Crystal, Space group, Case, Theory, Remark, Result, lab value
hcp Mg, P63/mmc, -, HSE12s, -, average DOS within approximately ±0.4 eV of the Fermi level 0.349 states/eV per atom, -
InWN3 (indium tungsten nitride), P21/m, -, HSEsol, -, theoretical E_gap 1.99 eV, -
V4Rh intermetallic, I4/m, -, r2SCAN+SOC, -, theoretical E_gap 0.00 eV, -
AgGaO2, I-42d, -2.4% uniaxial strain along [110], DFT-PBEsol, -, average volume per atom 13.4 A^3/atom, "unstrained AgGaO2 (Pna21): volume 13.59 Å³/atom (293 K, diffraction)"
zinc germanium dinitride (ZnGeN2), R3m, -, DFT-HSE06, -, theoretical E_gap 0.55 eV, "ZnGeN2 (orthorhombic, Pna21): band gap 3.3 eV"
Mo4CoSi (molybdenum cobalt silicide), I422, -, DFT-PBEsol, -, bulk modulus B 273 GPa, -
Ag3AlGa2O6 (silver aluminum gallium oxide), C2/m, "ε = +2% along [001], all other strain components zero", DFT-PBEsol, doubtful, static dielectric constant κ 11.5, -
ordered In0.75Al0.25Sb, P-4m2, -, PET-OMat-S (machine-learned potential), -, average lattice thermal conductivity at 300 K 8.795 W/mK; lattice thermal conductivity perpendicular to the c axis at 300 K 9.390 W/mK; c-axis κ_lat at 300 K 7.605 W/mK; Tr(κ_L)/3 at 300 K with zero isotopic mass variance 8.838 W/mK, -
Mg2SeTe, R-3m, at 2 GPa, DFT-PBEsol, -, theoretical E_gap 0.46 eV, -
In7PAs6, R3m, -2% uniaxial strain along [11-20], HISS, -, theoretical E_g (direct) 0.858 eV; strain energy per atom 3.259 meV per atom; stress along the uniaxial loading direction (positive for tension) -1.917 GPa, -
SrCa3Ge4, Cm, -, DFT-r2SCAN, -, minimum first-shell distance around Ge 2.582 Å; largest Ge–ligand distance in the first coordination shell 2.613 Å, -
NaLi2MoF6 (sodium lithium molybdenum fluoride), R-3, "ε = +3% along [0001], all other strain components zero", MACE-MPA-0 (machine-learned potential), -, strain energy per atom 3.880 meV per atom; stress along the uniaxial loading direction (positive for tension) 3.193 GPa, -
Nb2Se3Te, P-6m2, -, r2SCAN+rVV10, -, a-axis length 3.507 Å; cell length c 26.59 Å; ρ_calc 6.456 g/cc; mean nearest-neighbor separation 2.653 Å, -
BaZn2Si2 (barium zinc silicide), P-3m1, -, DFT-PBEsol, -, formation energy per atom -0.07 eV per atom, -
SrTiNb2O8 (strontium titanium niobium oxide), C2/m, at the lattice parameters of SrGeNb2O8, DFT-HSE06, without LO-TO splitting, highest phonon wavenumber at q = 0 (without LO–TO splitting) 946 cm⁻¹, -
TiNbMoCu intermetallic, F-43m, "under biaxial strain of +1% in the (001) plane, other dimensions fixed", optB88-vdW, -, average DOS within approximately ±0.2 eV of the Fermi level 0.999 states/eV per atom; average Fermi velocity 3.361 10⁵ m/s; strain energy per atom 3.493 meV per atom; mean in-plane stress (negative in compression) 3.465 GPa, -
CsAuAlF6, C2, -, DFT-r2SCAN, -, lowest optical phonon frequency at Γ (imaginary shown as negative) -35.01 cm⁻¹, -
SbInSe3, R3c, -, vdW-DF, -, electron band mass 0.76 m_e, -
Sn2Cd3SeTe4, R-3m, at the lattice parameters of Sn2Ge3SeTe4, DFT (LDA), doubtful, average DOS within approximately ±0.2 eV of the Fermi level 0.263 states/eV per atom, -
Te2Se, P63mc, +3% axial strain in the [1-100] direction, HSE06+D3, -, cell length c 12.53 Å; ρ_calc 6.127 g/cc; mean nearest-neighbor separation 2.854 Å; minimum first-shell distance around Te 2.800 Å; largest Te–ligand distance in the first coordination shell 3.000 Å; average lateral strain -0.884 %, -
Y3Au2Ge (yttrium gold germanide), P4/mmm, -, BLYP, -, average DOS within approximately ±0.2 eV of the Fermi level 0.790 states/eV per atom, -
Ga5C3N, P63mc, -, WC, -, theoretical E_gap 0.26 eV, -
TiWS2Te2, P-6m2, -, rVV10, -, average volume per atom 22.7 A^3/atom, -
MnGaSi (manganese gallium silicide), I4/mmm, under biaxial strain of -2% in the (001) plane, DFT-HSE06, -, average volume per atom 12.8 A^3/atom, -
Rb2MgCdF6 (rubidium magnesium cadmium fluoride), Fm-3m, under biaxial strain of +0.75% in the (001) plane, DFT-PBEsol, -, static dielectric constant κ 8.5, -
BeMgCd2Te4, P-42m, -, DFT-r2SCAN, -, a-axis length 6.323 Å; cell length c 6.273 Å; ρ_calc 5.089 g/cc; mean nearest-neighbor separation 2.617 Å; mean bond length at the Te site for 4-fold coordination 2.737 Å, -
AgLiTe (silver lithium telluride), Pnma, -, PET-OMat-S (machine-learned potential), -, formation energy per atom -0.50 eV per atom, -
Ga3AlN3As, P3m1, -, DFT-PBEsol, -, lowest optical phonon frequency at Γ (imaginary shown as negative) 49.20 cm⁻¹, -
columbite-type tin(IV) oxide, -, +5.4% shear deformation between [010] and [100], DFT-r2SCAN, -, static dielectric constant κ 12.0, "unstrained SnO2 (cassiterite, P42/mnm): static permittivity 14 (natural mineral grains)"
Pd2AuSn2 intermetallic, P-3m1, -, DFT-r2SCAN, -, average volume per atom 19.8 A^3/atom, -
ordered Mg0.5Zn0.5S, I-42d, -, DFT-r2SCAN, -, average volume per atom 21.1 A^3/atom, -
TaPd6Al intermetallic, P4/mmm, -, DFT-HSE06, -, elastic stiffness c33 287.4 GPa; elastic stiffness c44 112.3 GPa; Poisson's ratio ν_H in the Hill approximation 0.293; v_L (polycrystal) 5.238 km/s; transverse sound velocity v_t of the polycrystalline aggregate 2.837 km/s; Debye temperature Θ_D from the average sound velocity 383.8 K, -